DFT results

## A15 Nb<sub>3</sub>Au
PBEsol results
calculated density: 11.43 g/cm^3
⟨d<sub>NN</sub>⟩: 2.661 Å
unit-cell edge length a: 5.170 Å
average of the 12 shortest interatomic distances from the Au site: 2.890 Å
experimental value: a = 5.203 Å (A15, arc-melted, annealed 1 week at 1400 C)

## CsCl-type lithium fluoride, at 6 GPa
PBEsol results
calculated density: 2.879 g/cm^3
⟨d<sub>NN</sub>⟩: 2.134 Å
shortest Li–X distance (X any atom): 2.134 Å
experimental value: LiF (halite type, Fm-3m) at ambient pressure: density 2.638 g/cm³ (X-ray density)

## indium monosulfide (C2/m, monoclinic)
PBE+D3(BJ) results
calculated density: 5.297 g/cm^3
⟨d<sub>NN</sub>⟩: 2.553 Å
unit-cell edge length a: 11.68 Å
b lattice parameter: 3.971 Å
lattice parameter c: 4.254 Å
lattice angle β of the conventional cell: 111.0 degrees
experimental value: InS (Pnnm): density 5.18 g/cm³

## Hf<sub>2</sub>GeO<sub>6</sub> (Immm, orthorhombic)
r2SCAN results
calculated density: 9.573 g/cm^3
⟨d<sub>NN</sub>⟩: 2.103 Å
unit-cell edge length a: 3.512 Å
b lattice parameter: 4.958 Å
lattice parameter c: 10.47 Å
average of the 8 shortest interatomic distances from the Ge site: 2.097 Å

## HgCePd (P-62m, hexagonal)
PBEsol results
calculated density: 11.43 g/cm^3
⟨d<sub>NN</sub>⟩: 2.882 Å
unit-cell edge length a: 7.656 Å
lattice parameter c: 3.840 Å
average of the 12 shortest interatomic distances from the Hg site: 3.162 Å
experimental value: a = 7.728, c = 3.953 Å

## MgGa<sub>2</sub>As<sub>2</sub> (R-3m, rhombohedral)
PBE results
calculated density: 4.737 g/cm^3
⟨d<sub>NN</sub>⟩: 2.581 Å
unit-cell edge length a: 3.942 Å
lattice parameter c: 24.51 Å
average of the 4 shortest interatomic distances from the Ga site: 2.524 Å

## InCuPtSn (F-43m, cubic)
PBE results
calculated density: 10.68 g/cm^3
⟨d<sub>NN</sub>⟩: 2.918 Å
unit-cell edge length a: 6.740 Å
average of the 8 shortest interatomic distances from the In site: 2.918 Å

## V<sub>3</sub>AlC<sub>2</sub> (P6<sub>3</sub>/mmc, hexagonal)
r2SCAN results
calculated density: 5.182 g/cm^3
⟨d<sub>NN</sub>⟩: 2.132 Å
unit-cell edge length a: 2.905 Å
lattice parameter c: 17.87 Å
mean first-shell distance at the V site: 2.039 Å

## perovskite potassium magnesium fluoride, +1% biaxial strain in the (001) plane
PBEsol results
calculated density: 3.113 g/cm^3
⟨d<sub>NN</sub>⟩: 2.163 Å
min. Mg–1NN distance: 1.982 Å
distance from Mg to its farthest first-shell neighbor: 2.013 Å
strain component in the direction normal to (001): -0.546 %
experimental value: unstrained KMgF3 (perovskite, Pm-3m): density 3.15 g/cm³

## Gd2O2S (I4/mmm)
PBEsol results
calculated density: 7.454 g/cm^3
⟨d<sub>NN</sub>⟩: 2.423 Å
unit-cell edge length a: 3.765 Å
lattice parameter c: 11.90 Å
average of the 22 shortest interatomic distances from the S site: 3.509 Å
experimental value: Gd2O2S (P-3m1): density 7.34 g/cm³

## Bh CoPt (P-6m2, hexagonal)
PBEsol results
calculated density: 16.06 g/cm^3
⟨d<sub>NN</sub>⟩: 2.616 Å
unit-cell edge length a: 2.681 Å
lattice parameter c: 4.218 Å
average of the 12 shortest interatomic distances from the Pt site: 2.649 Å
experimental value: CoPt (P4/mmm): density 15.5 g/cm³

## InBAs<sub>2</sub> (R3m, rhombohedral)
r2SCAN results
calculated density: 5.496 g/cm^3
⟨d<sub>NN</sub>⟩: 2.232 Å
unit-cell edge length a: 3.841 Å
lattice parameter c: 19.54 Å
mean first-shell distance at the As site: 2.242 Å

## PdAu<sub>2</sub>In<sub>3</sub> (P3m1, trigonal)
PBEsol results
calculated density: 11.15 g/cm^3
⟨d<sub>NN</sub>⟩: 2.741 Å
unit-cell edge length a: 3.525 Å
lattice parameter c: 11.69 Å
average of the 6 shortest interatomic distances from the Pd site: 2.688 Å

## W<sub>3</sub>PtS<sub>8</sub> (P-6m2, hexagonal)
PBE+D3(BJ) results
calculated density: 7.870 g/cm^3
⟨d<sub>NN</sub>⟩: 2.417 Å
unit-cell edge length a: 3.187 Å
lattice parameter c: 24.07 Å
average of the 6 shortest interatomic distances from the Pt site: 2.422 Å

## Y<sub>5</sub>Pb<sub>3</sub> (P6<sub>3</sub>/mcm, hexagonal)
PBEsol results
calculated density: 7.826 g/cm^3
⟨d<sub>NN</sub>⟩: 3.106 Å
unit-cell edge length a: 8.937 Å
lattice parameter c: 6.541 Å
average of the 11 shortest interatomic distances from the Pb site: 3.353 Å

## SnCu (R-3m, rhombohedral)
PBEsol results
calculated density: 8.322 g/cm^3
⟨d<sub>NN</sub>⟩: 2.730 Å
unit-cell edge length a: 3.258 Å
lattice parameter c: 11.87 Å
average of the 12 shortest interatomic distances from the Sn site: 2.994 Å

## KTiOSe (Pmm2)
PBEsol results
calculated density: 3.264 g/cm^3
⟨d<sub>NN</sub>⟩: 2.238 Å
unit-cell edge length a: 3.494 Å
b lattice parameter: 4.247 Å
lattice parameter c: 6.238 Å
average of the 2 shortest interatomic distances from the K site: 2.653 Å

## ScAlO3 (R32)
PBEsol results
calculated density: 3.959 g/cm^3
⟨d<sub>NN</sub>⟩: 1.956 Å
unit-cell edge length a: 5.068 Å
lattice parameter c: 13.57 Å
average of the 6 shortest interatomic distances from the Sc site: 2.106 Å
experimental value: ScAlO3 (perovskite, Pnma): density 4.28 g/cm³

## Ta<sub>6</sub>ZrSiC<sub>4</sub> (P-6m2, hexagonal)
PBE results
calculated density: 12.58 g/cm^3
⟨d<sub>NN</sub>⟩: 2.321 Å
unit-cell edge length a: 3.143 Å
lattice parameter c: 19.33 Å
average of the 12 shortest interatomic distances from the Zr site: 3.156 Å

## B<sub>3</sub>NSb<sub>2</sub> (P3m1, trigonal)
PBE results
calculated density: 5.483 g/cm^3
⟨d<sub>NN</sub>⟩: 1.957 Å
unit-cell edge length a: 3.467 Å
lattice parameter c: 16.87 Å
average of the 4 shortest interatomic distances from the Sb site: 2.225 Å

## CoPtTe2 (P-3m1)
PBE results
calculated density: 10.62 g/cm^3
⟨d<sub>NN</sub>⟩: 2.678 Å
unit-cell edge length a: 4.107 Å
lattice parameter c: 5.450 Å
average of the 8 shortest interatomic distances from the Co site: 2.678 Å

## PdPt<sub>3</sub>O<sub>3</sub>Te (Pm, monoclinic)
PBEsol results
calculated density: 11.64 g/cm^3
⟨d<sub>NN</sub>⟩: 2.114 Å
unit-cell edge length a: 5.846 Å
b lattice parameter: 3.265 Å
lattice parameter c: 6.486 Å
lattice angle β of the conventional cell: 91.81 degrees

## Al2B4N5Sb (P-3m1)
PBE+D3(BJ) results
calculated density: 3.270 g/cm^3
⟨d<sub>NN</sub>⟩: 1.864 Å
unit-cell edge length a: 2.595 Å
lattice parameter c: 25.16 Å
average of the 12 shortest interatomic distances from the Sb site: 2.926 Å

## NaMgGaO3 (#15)
r2SCAN results
calculated density: 3.938 g/cm^3
⟨d<sub>NN</sub>⟩: 1.929 Å
unit-cell edge length a: 5.659 Å
b lattice parameter: 9.708 Å
lattice parameter c: 5.540 Å
lattice angle β of the conventional cell: 113.9 degrees

## CsSnI<sub>2</sub>Br (Imma, orthorhombic), C2/m order
r2SCAN results
calculated density: 4.293 g/cm^3
⟨d<sub>NN</sub>⟩: 3.265 Å
unit-cell edge length a: 8.539 Å
b lattice parameter: 12.47 Å
lattice parameter c: 8.507 Å

## LaPtIn (P-62m, hexagonal)
PBE results
calculated density: 10.20 g/cm^3
⟨d<sub>NN</sub>⟩: 2.975 Å
unit-cell edge length a: 7.763 Å
lattice parameter c: 4.199 Å
average of the 9 shortest interatomic distances from the Pt site: 3.047 Å
experimental value: a = 7.699, c = 4.133 Å (hexagonal ZrNiAl-type, 300 K, powder XRD)

## NiFe (R-3m, rhombohedral)
LDA results
remark: doubtful
calculated density: 9.239 g/cm^3
⟨d<sub>NN</sub>⟩: 2.430 Å
experimental value: NiFe (tetrataenite, P4/mmm): density 8.275 g/cm³ (calculated from cell)

## CuAlNF (P3m1, trigonal)
r2SCAN results
calculated density: 4.388 g/cm^3
⟨d<sub>NN</sub>⟩: 1.839 Å
unit-cell edge length a: 3.106 Å
lattice parameter c: 5.595 Å
average of the 4 shortest interatomic distances from the Al site: 1.831 Å

## ordered Al<sub>0.75</sub>In<sub>0.25</sub>P (P-43m, cubic), +0.5% biaxial strain in the (001) plane
PBEsol results
calculated density: 3.062 g/cm^3
⟨d<sub>NN</sub>⟩: 2.399 Å
min. Al–1NN distance: 2.382 Å
distance from Al to its farthest first-shell neighbor: 2.382 Å
strain component in the direction normal to (001): -0.529 %

## NaIn<sub>5</sub>S<sub>8</sub> (F-43m, cubic)
PBEsol results
calculated density: 4.353 g/cm^3
⟨d<sub>NN</sub>⟩: 2.548 Å
unit-cell edge length a: 10.92 Å
average of the 4 shortest interatomic distances from the Na site: 2.549 Å

## copper(I) fluoride (P6<sub>3</sub>mc, hexagonal)
PBE results
calculated density: 5.674 g/cm^3
⟨d<sub>NN</sub>⟩: 1.933 Å
unit-cell edge length a: 2.861 Å
lattice parameter c: 6.815 Å
average of the 4 shortest interatomic distances from the F site: 2.144 Å

## Ti<sub>3</sub>TaCo<sub>8</sub> (R3m, rhombohedral)
PBEsol results
calculated density: 9.334 g/cm^3
⟨d<sub>NN</sub>⟩: 2.439 Å
unit-cell edge length a: 4.644 Å
lattice parameter c: 22.75 Å
average of the 16 shortest interatomic distances from the Ta site: 2.760 Å